{"compound": "rocksalt MnN", "method": "r²SCAN, Reuss's bound at 300 K", "Reuss bulk modulus at 300 K by r2SCAN [GPa]": 193.4, "experiment": "MnN (I4/mmm): bulk modulus = 173 GPa (powder, X-ray diffraction in a diamond anvil cell)"}
{"compound": "Mg₈Be₇GeTe₁₆", "space_group": "I4̄", "method": "HSEsol", "theoretical band gap [eV]": 1.35}
{"compound": "Y₂Te₅", "space_group": "Cmcm", "method": "r2SCAN", "shear modulus [GPa]": 20, "Young's modulus [GPa]": 52}
{"compound": "Mg₂NiNb₂O₈", "space_group": "C2/c", "system": "neutral oxygen vacancy", "method": "r2SCAN", "change of the net moment by a vacancy [μB]": -2}
{"compound": "Y₆Pd₂C", "space_group": "C2/m", "method": "HSE06", "remark": "the magnetic order is undecided", "largest atomic moment [μB]": 0.08, "magnetisation [T]": 0.07}
{"compound": "Th₂AgZnSi₂", "space_group": "Pmm2", "system": "neutral zinc vacancy, Zn-rich chemical potentials", "method": "r²SCAN+rVV10", "formation energy [eV]": 1.73}
{"compound": "ZrI₄", "space_group": "P2/c", "method": "r²SCAN+rVV10", "density [g/cm³]": 4.85, "energy above competing phases [meV/atom]": -124, "cohesive energy [eV/atom]": 3.39, "experiment": "ZrI4 (phase not stated): cohesive energy = 3.13 eV per atom (heats of formation); ZrI4 (α, orthorhombic): density = 4.85 g/cm³"}
{"compound": "Pb₈Ge₇MoF₄₈", "space_group": "P1̄", "method": "PBE0", "remark": "the magnetic order is undecided", "net magnetic moment [μB/atom]": 0.03}
{"compound": "SrCu₂GeSe₄", "space_group": "P3₁21", "system": "neutral selenium vacancy, Se-rich chemical potentials", "method": "r2SCAN", "formation energy [eV]": 1.90}
{"compound": "SrB2O4", "space_group": "Pbcn", "method": "r2SCAN", "density [g/cm³]": 3.34, "cohesive energy [eV/atom]": 6.56}
{"compound": "In₁₂Sb(PF₆)₁₁F₆", "space_group": "P3̄m1", "method": "r2SCAN", "formation energy [eV/atom]": -2.60}
{"compound": "(011)-oriented La₃Ni₃Si₇ surface", "space_group": "Amm2", "system": "spin polarisation off", "method": "r2SCAN", "surface energy [J/m2]": 1.37}
{"compound": "Ti2CN", "space_group": "R-3m", "system": "dilute Bi solute", "method": "r2SCAN", "heat of solution of Bi [eV]": 7.41, "heat of solution of Bi at saturation [eV]": 7.41, "change of volume by one atom of Bi [Å³]": 13.6}
{"compound": "(110)-oriented Fe₂CoAl₄ surface", "space_group": "I4/mmm", "method": "r2SCAN", "surface energy [J/m2]": 1.76}
{"compound": "Sm₅Tl₄", "space_group": "P6₃/mcm", "method": "r2SCAN", "density [g/cm³]": 9.88, "energy above competing phases [meV/atom]": 13, "states at Fermi level [per eV per atom]": 0.65}
{"compound": "Cd₈Al₈Sb₇AsTe₈", "space_group": "P1", "method": "HSEsol", "theoretical band gap [eV]": 1.72}
{"compound": "(221)-oriented Nb₆OsPt surface", "space_group": "Pm3̄", "method": "r2SCAN", "surface energy [J/m2]": 2.85}
{"compound": "Tb₅Pd₂Bi", "space_group": "I4/mcm", "method": "r2SCAN", "formation energy [eV/atom]": -0.78}
{"compound": "Ca₂VO₃", "space_group": "P3̄m1", "method": "r²SCAN+U+rVV10", "volume [Å³/atom]": 12.2}
{"compound": "CuGeON", "space_group": "Pmc2₁", "method": "HSE06", "volume [Å³/atom]": 13.5}
{"compound": "SrPd₅", "space_group": "P6/mmm", "method": "RPBE", "remark": "+1.09 eV on another face", "adsorption energy of C less that of O by RPBE [eV]": 1.765}
{"compound": "Sn7GeO16", "space_group": "Immm", "method": "r2SCAN", "shear modulus [GPa]": 101, "Young's modulus [GPa]": 261}
{"compound": "Ba3SnN", "space_group": "P4/mmm", "system": "(110) surface", "method": "r2SCAN", "remark": "perhaps lowered by a distortion", "surface energy [J/m2]": 0.45}
{"compound": "Ca₅Sn₃O", "space_group": "I4/mcm", "method": "r2SCAN", "remark": "the magnetic order is undecided", "net magnetic moment [μB/atom]": 0.05}
{"compound": "BaRhF₅", "space_group": "C2/c", "system": "start: r²SCAN", "method": "G0W0 from r²SCAN", "least direct gap by G0W0 from r2SCAN [eV]": 3.75, "excess of the least direct gap over the band gap by G0W0 from r2SCAN [eV]": 0.00}
{"compound": "Mo3Al2C", "space_group": "P4132", "system": "(321) surface", "method": "r²SCAN+rVV10", "surface energy [J/m2]": 2.64}
{"compound": "ZrW7Si16O48", "space_group": "C2", "method": "r²SCAN+U", "volume [Å³/atom]": 12.4}
{"compound": "D011 NiAl₃", "method": "r2SCAN", "shear modulus [GPa]": 74, "Young's modulus [GPa]": 185, "experiment": "Young's modulus = 143 GPa"}
{"compound": "(100)-oriented MgHg₃Te₄ surface", "space_group": "P4̄3m", "method": "r²SCAN+rVV10", "ionization energy [eV]": 5.53}
{"compound": "MgAlAsTe", "space_group": "R3m", "method": "r²SCAN+rVV10", "net magnetic moment [μB/atom]": 0.00}
{"compound": "CaCd7O8", "space_group": "P-6m2", "method": "r2SCAN", "net magnetic moment [μB/atom]": 0.00}
{"compound": "GaCrO3", "space_group": "R32", "method": "HSE06", "theoretical band gap [eV]": 4.79}